DFT results

Within PBE, Rb3Cl2Br (P-6m2) (-2.4% uniaxial strain parallel to [0001]) is found to have a volume of 38.9 Å³/atom.

Within PBE+D3, Ca2PbSnO6 (I4/m) (under 6 GPa) is found to have a volume of 13.1 Å³/atom.

α-ferrous sulfate (opposite spins on successive (110) layers) was studied in PBE, where its volume equals 12.1 Å³/atom. When FeSO4 (Pnma) is measured, the volume is 11.81 Å³/atom (293 K, diffraction).

Within LDA, Ga5P2As3 (R3m) is found to have a volume of 21.4 Å³/atom.

Within GFN1-xTB (tight binding), GaAl4As5 (R3m) is found to have a volume of 22.1 Å³/atom.

Within r2SCAN, In3PAs2 (P3m1) is found to have a volume of 27.5 Å³/atom.

cubic indium phosphide (F-43m) (+1% (001) biaxial strain) was studied in Vashishta (force field), where its volume equals 25.5 Å³/atom. In the lab, unstrained InP (F-43m) shows a volume of 25.41 Å³/atom (diffraction).

Within r2SCAN, Ge5Si11 (Pm) is found to have a volume of 20.9 Å³/atom.

manganese metasilicate (MnSiO3) (R3c) (under 2.5 GPa) was studied in CHGNet 0.3.0 (machine-learned potential), where its volume equals 9.0 Å³/atom. Experimentally, MnSiO3 (P-1) at ambient pressure has a volume of 11.50 Å³/atom (diffraction).

Cs2Ge2Cl3Br3 (Cm) was studied in PBEsol, where its volume equals 31.9 Å³/atom.

Within PBE, CoNiGeSi (Pmc21) (-0.75% (100) biaxial strain) is found to have a volume of 12.7 Å³/atom.

Within MACE-MPA-0 (machine-learned potential), hexagonal lanthanum chloride (+2.4% (0001) biaxial strain) is found to have a volume of 28.1 Å³/atom.

Within LAK, gold (Au) (Fm-3m) is found to have a volume of 19.2 Å³/atom. Experimentally, it has a volume of 16.96 Å³/atom (diffraction).

Within PBEsol, NaTlO (P63mc) (+0.5% (0001) biaxial strain) is found to have a volume of 20.0 Å³/atom.

SnGa2O4 (Ama2) was studied in GFN1-xTB (tight binding) (remark: doubtful: it relaxed to a cell whose proportions differ from the given one's by over 8%), where its volume equals 13.1 Å³/atom.

Within PBEsol, CoPd3Cu2Sn6 (P-3m1) (-1% uniaxial strain parallel to [0001]) is found to have a volume of 18.6 Å³/atom.

Within PBE+U, CuNi2P2O8 (P21/c) is found to have a volume of 11.3 Å³/atom.

Within PBE+D3(BJ), NbWS3Se (P3m1) (-1.6% (0001) biaxial strain) is found to have a volume of 18.0 Å³/atom.

Within PBE, Pb5SnS4Se2 (C2/m) (+3% uniaxial strain parallel to [010]) is found to have a volume of 28.0 Å³/atom.

Within MACE-MPA-0 (machine-learned potential), Fe3Sn (P63/mmc) is found to have a volume of 14.2 Å³/atom. Experimentally, it has a volume of 13.98 Å³/atom (diffraction).

Within PBE, Be15V6Cu8 (Fm-3m) is found to have a volume of 10.1 Å³/atom.

Within PBEsol, CdZn4S5 (R3m) (-1.2% (10-10) biaxial strain) is found to have a volume of 20.0 Å³/atom.

Within SCAN, YLuAl2O6 (P-3m1) is found to have a volume of 11.5 Å³/atom.

Within MACE-MPA-0 (machine-learned potential), CoPd (P-6m2) (+0.75% uniaxial strain along [0001]) is found to have a volume of 13.5 Å³/atom.